Relaxed structures from a DFT study of interstitial Fe in CeO2 (Fm-3m)

They can include metastable forms and reference structures, such as a clean host or a free molecule. Learned potentials proposed many of the starting structures, and made any amorphous part.

A periodic cell (Ce20FeO40, charge +4, net moment 4 μB), relaxed in DD-RSH-CAM with forces of up to 0.13 eV/Å left:
61
Lattice="-2.7188 5.4377 8.1565 8.1565 5.4377 2.7188 -8.1565 5.4377 -2.7188" pbc="T T T"
O -6.789 6.701 -1.275
Ce -5.373 5.361 -0.087
Ce -2.708 2.674 0.025
Ce -2.732 8.152 -0.002
Ce -0.055 5.364 0.069
O 1.362 9.426 1.191
O -4.047 4.011 1.323
O 1.343 6.683 1.31
O -1.417 6.845 1.337
O 1.352 3.963 1.355
O 4.06 4.092 1.356
O -4.161 6.693 1.373
O -4.065 9.409 1.366
O -1.344 9.585 1.359
O -1.34 4.118 1.459
O 4.088 6.791 1.482
O -7.094 7.16 1.689
Ce 0.021 2.654 2.535
Ce -0.042 8.211 2.635
Ce -2.75 5.477 2.698
Ce -2.711 10.881 2.733
Ce 2.711 5.375 2.787
Ce -5.227 8.128 2.78
Fe -8.163 8.367 2.761
O -9.547 9.707 3.746
O -1.333 6.759 4.019
O 6.842 6.831 3.982
O 1.386 7.01 4.029
O -6.968 9.261 3.973
O 1.38 9.714 3.97
O -1.483 12.151 3.958
O 1.328 4.274 4.104
O 4.101 6.718 4.13
O -3.982 6.848 4.061
O -1.337 9.422 4.109
O -4.112 9.558 4.131
O -4.18 12.263 4.087
O -1.26 3.908 4.334
Ce 0.069 5.803 5.361
Ce 2.766 8.189 5.383
Ce -0.001 10.729 5.436
Ce -2.969 13.502 5.38
Ce -2.73 8.184 5.49
Ce -5.438 10.861 5.461
O -1.079 12.576 6.536
O 1.333 9.385 6.732
O -4.069 6.701 6.767
O 1.373 6.713 6.81
O -1.35 6.962 6.82
O -6.783 9.514 6.784
O 4.091 9.555 6.761
O -1.393 9.693 6.829
O -4.033 12.105 6.779
O -6.757 12.242 6.79
O -4.087 9.421 6.871
O 1.464 12.072 6.955
Ce 0.039 8.171 8.18
Ce 2.718 10.849 8.164
Ce 0.092 13.434 8.391
O 4.059 9.4 9.54
Ce 5.373 10.889 10.846

A periodic cell (Ce20FeO40, charge +3, net moment 5 μB), relaxed in DD-RSH-CAM:
61
Lattice="-2.7188 5.4377 8.1565 8.1565 5.4377 2.7188 -8.1565 5.4377 -2.7188" pbc="T T T"
O -6.744 6.714 -1.32
Ce -2.703 2.7 -0.004
Ce -5.382 5.401 -0.042
Ce -0.021 5.401 0.036
Ce -2.703 8.205 -0.002
O -4.054 4.026 1.296
O 1.347 3.988 1.29
O 1.34 6.716 1.315
O -1.392 6.876 1.341
O -1.333 4.172 1.429
O 4.048 4.161 1.354
O -4.115 6.736 1.361
O 4.089 6.897 1.414
O 1.405 9.425 1.421
O -3.974 9.453 1.372
O -1.295 9.599 1.36
O -6.957 7.089 1.56
Ce 0.043 2.707 2.508
Ce -2.755 5.502 2.663
Fe -8.141 8.056 2.715
Ce -0.026 8.148 2.686
Ce -5.213 8.215 2.708
Ce -2.641 10.918 2.737
Ce 2.733 5.42 2.756
O -7.052 9.187 3.822
O 1.483 4.253 4.01
O -1.369 6.624 4.042
O -4.034 6.91 4.047
O 6.818 6.897 4.019
O -1.337 12.051 4.022
O 4.1 6.741 4.116
O 1.346 6.957 4.093
O -1.343 9.336 4.095
O -4.12 9.622 4.113
O -9.609 9.691 4.139
O 1.405 9.651 4.065
O -4.088 12.348 4.102
O -1.073 3.752 4.325
Ce 0.017 5.615 5.434
Ce 2.773 8.147 5.391
Ce 0.017 10.625 5.435
Ce -2.909 13.654 5.443
Ce -2.741 8.147 5.478
Ce -5.366 10.94 5.489
O -1.167 12.526 6.592
O -6.791 9.611 6.722
O 1.403 6.623 6.829
O -4.067 6.742 6.754
O -1.312 6.957 6.776
O 1.376 9.335 6.774
O 4.152 9.623 6.757
O -1.373 9.651 6.803
O 1.37 12.048 6.848
O -4.008 12.175 6.791
O -6.731 12.314 6.811
O -4.068 9.463 6.855
Ce -2.7 5.422 8.114
Ce 2.674 10.919 8.133
Ce 0.059 8.148 8.185
Ce -0.01 13.581 8.36
O 4.007 9.453 9.499
